* AgNi2Sn (Pmm2, No. 25): LDA density of states within about 0.2 eV of the Fermi level 0.591 states/eV per atom
* β-sodium disulfide (P63/mmc, No. 194), (0001) plane strained biaxially by +0.5%: PET-OMat-S (machine-learned potential) volume 22.8 Å³/atom [expt.: unstrained NaS (R-3m): volume 26.23 Å³/atom (diffraction)]
* BaSrTi2O6 (P4/mmm): HSE06 (remark: doubtful: the cells may differ in a second way, such as a distortion that only some of them made, so their differences needn't come from the stated change) calculated band gap 3.25 eV [expt.: Ba0.5Sr0.5TiO3 (alloy, Pm-3m): optical gap 3.05 eV (film, spin-coated at 5500 rpm on Si(100), annealed 850 C, reflectance Tauc plot)]
* orthorhombic platinum silicide, (001) plane strained biaxially by +2%: PET-OMAD-S (machine-learned potential) volume 15.2 Å³/atom [expt.: unstrained PtSi (Pnma): volume 14.79 Å³/atom (diffraction)]
* Cs2LiVS4 (Fddd), +2.4% uniaxial strain along [010], other dimensions held: MACE-MPA-0 (machine-learned potential) energy relative to the unstrained cell 1.341 meV/atom, uniaxial stress, positive in tension 0.531 GPa
* HfZr5N6 (C2/m, No. 12), +0.5% axial strain in the [001] direction: PBE longest distance from N to its first shell of neighbours 2.318 Å, mean transverse strain -0.125 %
* Pb2SiSe4 (P21/c, No. 14): GFN1-xTB (tight binding) volume 25.4 Å³/atom [expt.: volume 27.97 Å³/atom (diffraction)]
* SrCuGaP2 (I-4m2, No. 119): PBEsol (remark: doubtful) density of states within about 0.2 eV of the Fermi level 0.064 states/eV per atom
* Mg3HgSTe3 (Pmm2), +1% uniaxial strain along [100]: PBE0+D3(BJ)-ATM calculated smallest direct gap 2.638 eV
* Li2CuBi (Fm-3m): PBEsol density of states within about 0.2 eV of the Fermi level 0.337 states/eV per atom, mean Fermi velocity 7.313 10⁵ m/s, elastic constant C11 41.55 GPa, elastic constant C12 48.79 GPa, elastic constant C44 41.46 GPa
* antiperovskite Cr3GaN (Pm-3m): r2SCAN density of states within about 0.2 eV of the Fermi level 0.927 states/eV per atom
* Mn2PCl (Cm, No. 8): PBEsol volume 14.4 Å³/atom
* Be2LaN2Cl (P-6m2, No. 187): PBEsol (remark: doubtful) hole mass (harmonic mean over directions) 1.967 m_e
* LiH2AlCO5 (Imma): MACE-MPA-0 (machine-learned potential) shear modulus (Hill average) 22.15 GPa, Young's modulus (Hill average) 60.40 GPa, Poisson's ratio (Hill average) 0.363, longitudinal speed of sound in a polycrystal 6.778 km/s, transverse speed of sound in a polycrystal 3.139 km/s, elastic Debye temperature 497.9 K
* HfSiC2 (P3m1, No. 156), +2% axial strain in the [0001] direction: PBE (remark: doubtful) electron effective mass 0.37 m_e
* 1T-niobium ditelluride (P-3m1, No. 164): rev-vdW-DF2 elastic constant C13 18.38 GPa, elastic constant C33 39.34 GPa, elastic constant C44 17.78 GPa, Poisson's ratio (Hill average) 0.229
* titanium diselenide, nanosheet, strained +1.5% along both in-plane axes: vdW-DF-cx (remark: without LO-TO splitting) highest zone-center phonon 280 cm-1
* SnSiO4 (P2): r2SCAN (remark: doubtful) hole mass (harmonic mean over directions) 5.001 m_e
* In2GaSb3 (I-4m2, No. 119): PBE lowest optical phonon at the zone centre (negative if imaginary) 38.51 cm⁻¹
* TiTe2, sheet: RPBE density of states within about 0.4 eV of the Fermi level 0.489 states/eV per atom
* YScGaN3 (Imm2): r2SCAN hole mass (harmonic mean over directions) 0.477 m_e
* Ge3Si3N8 (Pm, No. 6), (100) plane strained biaxially by +1%: PET-MAD-S 1.6+D3(BJ) (machine-learned potential) volume 11.4 Å³/atom
* K2OsI5Br (I4mm): PBE magnetic moment 0.22 μB/atom
* Fe3C2 (Pnma, No. 62): MACE-MPA-0 (machine-learned potential) shear modulus (Hill average) 105.3 GPa, Young's modulus (Hill average) 258.7 GPa, Poisson's ratio (Hill average) 0.228, longitudinal speed of sound in a polycrystal 6.144 km/s, transverse speed of sound in a polycrystal 3.646 km/s, elastic Debye temperature 600.3 K